Simulation summary

[r2SCAN+D3(BJ)] rhombohedral As2PbSi (R3m, #160), at 6 GPa: volume = 22.5 Å³/atom
[r2SCAN] rhombohedral Al4C6Zr3 (R-3m, #166): volume = 12.2 Å³/atom; vs measured: Al4C6Zr3 (R3m): volume 11.97 Å³/atom (diffraction)
[MACE-MPA-0 (machine-learned potential)] SrTiO3 (P4/mbm): volume = 12.3 Å³/atom; vs measured: SrTiO3 (Pm-3m): volume 11.85 Å³/atom (diffraction)
[PET-OMat-S (machine-learned potential)] tetragonal CeFeIrP2 (I-4m2, #119): lowest optical phonon at the zone centre (negative if imaginary) = 110.5 cm⁻¹
[PBEsol] eulytite (Bi4O12Si3), -0.8% uniaxial strain along [001]: energy relative to the unstrained cell = 0.490 meV/atom, uniaxial stress, positive in tension = -1.091 GPa
[PBEsol] HfPtS2Se2, sheet, +3.2% biaxial strain in its plane: mean electron mass = 0.40 m_e
[rev-vdW-DF2] trigonal Ge2MgTe5Ti (P3m1, #156), +1.5% shear strain between [1-100] and [0001]: net moment = 0.03 μB/atom
[PBE] orthorhombic Co2Ge (Pnma, #62), +2% biaxial strain in the (010) plane: density of states within about 0.4 eV of the Fermi level = 1.054 states/eV per atom, spin polarisation near the Fermi level = -23.31 %, largest spin moment on one atom = 0.624 μB
[PBE] tetragonal AlCdGaS4 (I-4, #82): mean electron mass = 0.24 m_e
[PW91] matlockite (ClFPb) (P4/nmm, #129): theoretical band gap = 3.42 eV; vs measured: band gap 5.2 eV (single crystal, reflection spectroscopy)
[PBE+D3] CdZn3O4 (P3m1) (remark: doubtful: it includes the strain energy of another functional's geometry): energy of formation = -1.31 eV/atom
[CHGNet 0.3.0+D3(BJ) (machine-learned potential)] perovskite BaS3Zr, -1.5% biaxial strain in the (010) plane: energy relative to the unstrained cell = 3.135 meV/atom, mean in-plane stress, positive in tension = -1.405 GPa
[SevenNet-0 (machine-learned potential)] monoclinic AlIn5Sb6 (Cm, #8): lowest optical phonon at the zone centre (negative if imaginary) = 36.41 cm⁻¹
[GW (G₀W₀@PBEsol)] tetragonal GeSc2Se4 (I-4m2, #119): theoretical band gap = 1.48 eV
[r2SCAN+rVV10] tetragonal Nb2O5 (I4/mmm, #139): volume = 18.8 Å³/atom; vs measured: Nb2O5 (C2/c): volume 11.91 Å³/atom (diffraction)
[PBEsol] rhombohedral BiNaO3 (R3c, #161), started as R3c: transverse speed of sound in a polycrystal = 2.869 km/s, elastic Debye temperature = 400.6 K
[PBE] cubic FeSbTa (F-43m, #216), on the lattice of VFeSb (remark: without LO-TO splitting): top optical phonon = 311 cm-1
[GFN1-xTB (tight binding)] monoclinic SiSn (C2/c, #15), -1% biaxial strain in the (001) plane: volume = 26.5 Å³/atom
[GFN1-xTB (tight binding)] rock-salt AgCl (Fm-3m, #225), -2% biaxial strain in the (111) plane: volume = 21.6 Å³/atom; vs measured: unstrained AgCl (Fm-3m): volume 21.33 Å³/atom (diffraction)
[PBE] Ti2CO2 (I-4m2), at 4 GPa: lattice constant a = 3.274 Å, lattice constant c = 11.59 Å, density = 3.735 g/cm³, mean distance to the nearest neighbour = 1.879 Å, shortest distance from O to its first shell of neighbours = 1.840 Å, longest distance from O to its first shell of neighbours = 1.840 Å
[optB88-vdW] AlIn3P4 (P-43m), -1% uniaxial strain along [110]: mean electron mass = 0.10 m_e
[r2SCAN] monoclinic TiW7 (P2/m, #10): mean distance from the W site to its 8 nearest neighbours = 2.745 Å
[MACE-MPA-0 (machine-learned potential)] tetragonal CsInS2 (I4/mcm, #140): volume = 32.1 Å³/atom
[HSE06@PBE] In4SSeTe2, sheet, -1.5% uniaxial strain along a shortest lattice vector (remark: doubtful): electron affinity = 4.03 eV
[SevenNet-l3i5 (machine-learned potential)] LiAgCl2 (R-3m): volume = 19.9 Å³/atom
[PBEsol] monoclinic Al2LuS6Sc (P21/c, #14): energy of formation = -1.42 eV/atom
[MACE-MPA-0+D3(BJ) (machine-learned potential)] monoclinic Cu4In3O8Sc (C2/m, #12): bulk modulus = 123 GPa
[PBEsol] trigonal Al2GaN3 (P3m1, #156) (remark: without LO-TO splitting): top optical phonon = 773 cm-1
[revPBE] cubic HgLi3 (Fm-3m, #225): elastic constant C44 = 28.38 GPa, Poisson's ratio (Hill average) = 0.337
[PBEsol] CSn2N4 (Pm) (remark: doubtful: the gap is so narrow that the bands may be inverted): mean electron mass = 0.22 m_e
[PBE] orthorhombic CdO3Zn2 (Cmc21, #36), -2% biaxial strain in the (001) plane: lattice constant a = 3.312 Å, lattice constant b = 17.47 Å, lattice constant c = 5.605 Å, density = 5.962 g/cm³, mean distance to the nearest neighbour = 2.023 Å, shortest distance from O to its first shell of neighbours = 1.976 Å
[PBEsol] orthorhombic Mg3S5Zn2 (Immm, #71), -1% uniaxial strain along [010]: mean electron mass = 0.29 m_e